Computed values

When KSn2I4Br (space group I4/mcm) is calculated with r2SCAN+rVV10, the electron effective mass m* is 0.52 m_e.
We ran DFT-r2SCAN on SrBi2Sb2O9 (space group I4/mmm) and found that its net magnetic moment μ is 0.00 μB per atom.
We ran DFT-r2SCAN on GeB5O7F3 (space group Cmc2_1) and found that its average volume per atom is 10.3 Å3/atom.
We ran DFT-r2SCAN on LuPO4 (space group Cmcm) and found that its heat of formation is -3.16 eV atom⁻¹. As measured, LuPO4 (I41/amd) has a formation enthalpy of -1956 kJ/mol (powder, 298.15 K, oxide-melt solution calorimetry).
When SrGeTeO6 (space group P312) is calculated with DFT-r2SCAN, the heat of formation is -1.97 eV atom⁻¹.
When LiSrN (space group R3m) is calculated with r2SCAN+rVV10, the average volume per atom is 16.6 Å3/atom.
When ordered Cs0.75Rb0.25O (space group Pmm2) is calculated with DD-r2SCANH with spin-orbit coupling, the DD-r²SCANH direct–fundamental gap difference E_g,dir − E_g is 0.07 eV.
We ran r2SCAN+rVV10 on NaBi5S8 (space group C2/m) and found that its calculated band gap is 1.14 eV.
We ran r2SCAN+rVV10 on vacancy-ordered double perovskite Rb2HfBr6 and found that its max(⟨m_e*⟩, ⟨m_h*⟩) is 1.64 m_e and its electron–hole mass asymmetry (larger mean mass divided by smaller) is 1.11.
When Mg6AuGa2 (space group P-62m) is calculated with DFT-PBEsol, the calculated band gap is 0.00 eV.
When LuPt2Si2 (space group I4/mmm) is calculated with DFT-r2SCAN, the average volume per atom is 16.7 Å3/atom. Experimentally, it has a volume of 16.67 Å³/atom (diffraction).
When layered double perovskite BaSmCo2O6 is calculated with DFT-r2SCAN (remark: 4f moments left out), the largest atomic magnetic moment is 1.87 Bohr magnetons, the magnetisation μ_0M is 0.45 T, the absolute value of the spin polarization at E_F is 52 % and the E(lowest non-FM order) − E(FM) is 46 meV per magnetic atom.
We ran r2SCAN, averaged at 300 K on Zn4P2Se (space group P4_2/nmc) and found that its average hole effective mass is 0.61 m_e.
We ran DFT-r2SCAN on YRh2B6 (space group Immm) and found that its net magnetic moment μ is 0.00 μB per atom.
When Ta2PdS6 (space group C2/m) is calculated with vdW-DF3-opt2, the average volume per atom is 19.2 Å3/atom. Experiment gives it a volume of 19.25 Å³/atom (diffraction).
We ran DD-r2SCANH on K4S3Cl2 (space group Pmc21) and found that its calculated band gap is 3.86 eV.
We ran r2SCAN, of the electrons alone on Tl2HgSiTe4 (space group I-42m) and found that its n_max − n_min is 0.183 and its refractive index n is 3.481.
When KBrCl2 (space group Pbca) is calculated with r2SCAN+rVV10, the average volume per atom is 29.1 Å3/atom.
When Ag3O (space group P-31m) is calculated with DFT-r2SCAN, the net magnetic moment μ is 0.00 μB per atom.
We ran DFT-r2SCAN on Li2ZnSiTe4 (space group I-42m) and found that its heat of formation is -0.61 eV atom⁻¹.
We ran r2SCAN+rVV10 on GeP4Br4 (space group F-43m) and found that its heat of formation is -0.26 eV atom⁻¹.
When ordered Ga0.5Al0.5P (space group P-4m2) is calculated with DFT-HSE06, the average volume per atom is 20.5 Å3/atom.
We ran r2SCAN+rVV10 on Li2GeN2 (space group I-42d) and found that its average volume per atom is 9.9 Å3/atom.
When Ca3In2P4 (space group Pnnm) is calculated with G0W0@r2SCAN (with r2SCAN's spin-orbit coupling added), the calculated min. direct gap (G0W0, incl. SOC) is 1.68 eV and the calculated G₀W₀+SOC gap difference E_g(direct) − E_g(fundamental) is 0.00 eV.